Within revPBE, orthorhombic As4HfZr [Pmn2_1, orthorhombic] is found to have a density of states within about 0.4 eV of the Fermi level of 0.167 states/eV per atom.
zinc-blende InSb [F-43m, cubic] was studied in r2SCAN+D3(BJ) (remark: doubtful: the gap is so narrow that the bands may be crossed or inverted), where its theoretical band gap equals 0.12 eV. Measurements on InSb (F-43m) find a band gap of 0.18 eV (zincblende, 298 K).
Within LDA, monoclinic Cd3Hg2S2Te3 [Cm, monoclinic] (-1.5% biaxial strain in the (001) plane) is found to have a longest distance from Hg to its first shell of neighbours of 2.777 Å and a strain normal to the (001) plane of 2.073 %.
Al5P3As2 [I-4m2] was studied in PBE, where its lattice constant a equals 3.959 Å, its lattice constant c equals 27.94 Å, its density equals 2.865 g/cm³ and its mean distance to the nearest neighbour equals 2.417 Å.
trigonal CCrFeN [P3m1, trigonal] (-2.4% biaxial strain in the (0001) plane, other dimensions held) was studied in PBE, where its mean distance to the nearest neighbour equals 1.871 Å and its shortest distance from N to its first shell of neighbours equals 1.869 Å.
Within PBE, rhombohedral Li2NbO6V [R-3, rhombohedral] (on the lattice of Li2TaNbO6) is found to have an electron effective mass of 0.55 electron masses.
tetragonal Bi2OSr4 [I4/mmm, tetragonal] was studied in r2SCAN+rVV10 (remark: doubtful: it includes the strain energy of another functional's geometry), where its formation energy equals -1.75 eV per atom.
monoclinic AlAs2Ga [Cm, monoclinic] (P1 order) was studied in PBE, where its formation energy equals -0.42 eV per atom.
Within PET-MAD-S 1.6 (machine-learned potential), perovskite BaO3Sn is found to have a volume of 14.1 Å³ per atom. In the lab, BaO3Sn (Pm-3m) shows a volume of 13.87 Å³/atom (diffraction).
monoclinic LuO7Si2Y [C2, monoclinic] was studied in mBJ, where its theoretical band gap equals 7.12 eV.
Within PBE+U, orthorhombic Ba2LaNi3O7 [Pmmm, orthorhombic] is found to have a largest spin moment on one atom of 1.690 μB.
Within HSE06@PBE, trigonal Cd3HgS3Se [P3m1, trigonal] is found to have a theoretical smallest direct gap of 0.901 eV.
Within PBE, monoclinic O8TaW3 [P2/m, monoclinic] is found to have a volume of 11.4 Å³ per atom.
Within PBEsol, monoclinic HfO6RuSr2 [C2/m, monoclinic] is found to have a lattice constant a of 9.749 Å, a lattice constant b of 5.626 Å, a lattice constant c of 5.672 Å, a density of 7.215 g/cm³, a mean distance to the nearest neighbour of 2.097 Å and a β of the conventional cell of 125.4 °.
orthorhombic As3Ga2In [Imm2, orthorhombic] (-0.5% biaxial strain in the (010) plane) was studied in MACE-MPA-0 (machine-learned potential) (remark: without LO-TO splitting), where its highest zone-center phonon equals 245 cm⁻¹.
Within PBEsol, L12 Pt3Sc is found to have an elastic constant C44 of 135.2 GPa, a Poisson's ratio (Hill average) of 0.298, a longitudinal speed of sound in a polycrystal of 4.687 km/s, a transverse speed of sound in a polycrystal of 2.516 km/s and an elastic Debye temperature of 336.1 K.
Within PBE, orthorhombic AgCuIn2Ni2 [Amm2, orthorhombic] is found to have a density of states within about 0.2 eV of the Fermi level of 0.489 states/eV per atom.
Within MACE-MPA-0 (machine-learned potential), tetragonal O3SnZn2 [I-4m2, tetragonal] is found to have a formation energy of -1.33 eV per atom.
monoclinic CdO2Zn [Cm, monoclinic] (Cm order with 50% unlike pairs) was studied in MACE-MPA-0 (machine-learned potential), where its volume equals 14.6 Å³ per atom.
ZnCdSSe [Pm] (-2% uniaxial strain along [010]) was studied in PET-OMAD-S+D3(BJ) (machine-learned potential), where its energy relative to the unstrained cell equals 1.812 meV/atom and its uniaxial stress, positive in tension equals -1.275 GPa.
Within PBEsol, hexagonal GeRu4Si [P-6m2, hexagonal] (at 2 GPa) is found to have a density of states within about 0.2 eV of the Fermi level of 1.355 states/eV per atom and a spin polarisation near the Fermi level of -16.39 %.
NbMoSe3S [P3m1] (-1.5% biaxial strain in the (0001) plane) was studied in PBE+D3(BJ), where its density of states at the Fermi level equals 0.500 states/eV per atom, its energy relative to the unstrained cell equals 5.962 meV/atom and its mean in-plane stress, positive in tension equals -3.284 GPa.
rutile SnO2 [P42/mnm] was studied in PBE+D3, where its theoretical band gap equals 0.75 eV. Experiment gives it a band gap of 3.8 eV (rutile, powder, UV-vis-NIR diffuse reflectance).
Within PET-MAD-S 1.6 (machine-learned potential), cubic Pb3S6W [Fm-3m, cubic] is found to have a volume of 25.9 Å³ per atom.
Within PBEsol, tetragonal NNbO [I4_1md, tetragonal] is found to have a volume of 13.0 Å³ per atom. When NNbO (P21/c) is measured, the volume is 10.65 Å³/atom (diffraction).
GaAlN2 [P3m1] was studied in LDA, where its volume equals 10.6 Å³ per atom.
Within GFN1-xTB (tight binding), trigonal Si11Sn [P3m1, trigonal] (-0.75% biaxial strain in the (0001) plane) is found to have a volume of 22.5 Å³ per atom.
Within PBEsol, α-quartz SiO2 [P3121] (-3% biaxial strain in the (0001) plane) is found to have an energy relative to the unstrained cell of 7.113 meV/atom and a mean in-plane stress, positive in tension of -2.651 GPa.
Within PBEsol, orthorhombic HfLaNO2 [I2_12_12_1, orthorhombic] is found to have an energy relative to the Pmma structure of -125.8 meV/atom.
Within PBEsol, WMoP2As2 [Cm] (+2% uniaxial strain along [001]) is found to have a lattice constant a of 11.38 Å, a lattice constant b of 3.173 Å, a lattice constant c of 5.231 Å, a density of 8.640 g/cm³, a mean distance to the nearest neighbour of 2.363 Å and a shortest distance from W to its first shell of neighbours of 2.465 Å.
Within PBE, cubic perovskite BaRuO3 [Pm-3m] is found to have a magnetic moment of 0.40 μB per atom. Experimentally, it has a saturation moment per atom of 0.16 μB (3C cubic perovskite).
In2SeS [P-6m2] was studied in LDA, where its electron effective mass equals 0.07 electron masses.